First-principles data

ordered Mg0.4Cd0.4Hg0.2Te in Cm, -1% equibiaxial strain in (001) | HSE06 | calculated Eg^dir: 1.751 eV
GeZrF6 in Cmme | HSE06 | calculated Eg^dir: 6.014 eV | median optical excitation energy: 10.79 eV
C18Cl12 in C2/c | SOGGA11-X | calculated Eg^dir: 4.308 eV
Rb2CdGeSe4 in I-4, applied [100]–[001] shear of +1.5% | GW (G₀W₀@r²SCAN) | calculated Eg^dir: 3.010 eV
delafossite AgAlO2 in R-3m, ε_[11-20] = -0.75%, uniaxial | PBEsol | calculated Eg^dir: 2.797 eV
ordered In0.5Al0.5As in P3m1 | QSGW | calculated Eg^dir: 1.731 eV
Ba2In2O5 in Ima2, ε_[010] = +1%, uniaxial | TASK | calculated Eg^dir: 2.276 eV [expt.: Ba2In2O5 (Ima2): optical gap = 2.94 eV (at an unstated temperature, by diffuse reflectance spectroscopy, on a polycrystal)]
Pb3SnSeTe2S in Pmm2 | PBEsol (remark: doubtful: the gap is so narrow that the bands may be crossed or inverted) | calculated Eg^dir: 0.022 eV
NaLiSn4Cl10 in I422, at 6 GPa | HSE06@PBE | calculated Eg^dir: 3.479 eV
Bi6Se4S2Te3 in Cm | PBE0 | calculated Eg^dir: 2.275 eV
YAgSSe in P21, at 2 GPa | DD-r²SCANH | calculated Eg^dir: 2.051 eV
C4H5N3O2 in P1, at 1 GPa | LDA | calculated Eg^dir: 2.020 eV
InTaO4 in Cmcm, (001) in-plane biaxial strain of -2.4%, no out-of-plane cell relaxation | PBEsol | calculated Eg^dir: 3.393 eV
Hg5ZnS4Te2 in P3m1, constrained to the Cd5ZnS4Te2 lattice | Hartree-Fock | calculated Eg^dir: 4.830 eV
C6H2I4 in P21/c | r²SCAN+D3(BJ) | calculated Eg^dir: 2.782 eV
ordered Sc0.5In0.25Ga0.25N in Ima2, at 5 GPa | PBEsol | calculated Eg^dir: 2.189 eV